Simulation summary

Calculations on Al3 As4 In3 Sb2 (space group P3m1) with DFT-HSE06 yield a volume of 28 Å³ per atom.
With DFT-PBEsol, we obtain for ZnSiN2 (space group I-42d) a volume of 10 Å³ per atom.
Calculations on scheelite-type CaMoO4 (space group I41/a) (+1.5% uniaxial strain along [110]) with DFT-HSE06 yield a volume of 13 Å³ per atom. When unstrained CaMoO4 (I41/a) is measured, the volume is 12.98 Å³/atom (diffraction).
With DFT-r2SCAN, we obtain for TiVSi₂ (titanium vanadium silicide) (space group Immm) a volume of 14 Å³ per atom.
With DFT-r2SCAN, we obtain for LuScBiTe (lutetium scandium bismuth telluride) (space group P1) a volume of 28 Å³ per atom.
With BEEF-vdW, we obtain for La2RuAg (space group P21/m) a volume of 27 Å³ per atom.
With DFT (LDA), we obtain for SnS (space group P21/m) a volume of 22 Å³ per atom. Experiment gives SnS (Pnma) a volume of 24.31 Å³/atom (diffraction).
Calculations on As1 Ba1 Sb1 (space group Amm2) (at 1.5 gigapascals) with DFT-PBEsol yield a volume of 30 Å³ per atom.